PET-OMAD-S (machine-learned potential) gives trigonal SiGe in P-3m1 (remark: without LO-TO splitting) a highest optical phonon frequency at Γ of 461 cm⁻¹. Measurements on Si0.5Ge0.5 (diamond-type random alloy, Fd-3m) find a highest zone-centre phonon of 490 cm⁻¹ (film, 300 K, Raman scattering).
PBEsol gives rhombohedral BaMoF6 in R-3 (+3.38% shear strain between [11-20] and [0001]) a net magnetization of 0.25 μ_B/atom.
SevenNet-l3i5+D3(BJ) (machine-learned potential) predicts that monoclinic C24Cl16N2 in P21/c (remark: without LO-TO splitting) has a highest optical phonon frequency at Γ of 1541 cm⁻¹.
LDA predicts that monoclinic C38H22 in P21/c (remark: doubtful) has a harmonic mean of the directional hole effective masses of 3.853 m_e.
rVV10 predicts that triclinic C4H8N3O4As in P1 has a calculated band gap of 3.25 eV.
SCAN0 gives orthorhombic Mg2STe in Pmc21 a calculated Eg^dir of 4.093 eV.
HSE06 gives MgTl2CdF6 in P4/mmm an average electron effective mass of 0.47 m_e.
SG4 gives monoclinic Ba2AlGeP in P21/m a V/N of 31.4 Å³/atom.
PBEsol gives monoclinic C12F8AuN5O3 in C2 a calculated Eg^dir of 1.054 eV.
PBEsol gives tetragonal Y2Ni3SnGe4 in P-4m2 a V/N of 16.9 Å³/atom.
SG4 gives rhombohedral Pt2AgCu3Al2 in R3m an electronic DOS in a window of about ±0.2 eV centered on the Fermi energy of 0.292 states/eV per atom.
PET-OMat-S+D3(BJ) (machine-learned potential) predicts that hexagonal NaCaLuH6 in P-6 (-0.8% biaxial strain in the (11-20) plane) has a V/N of 10.3 Å³/atom.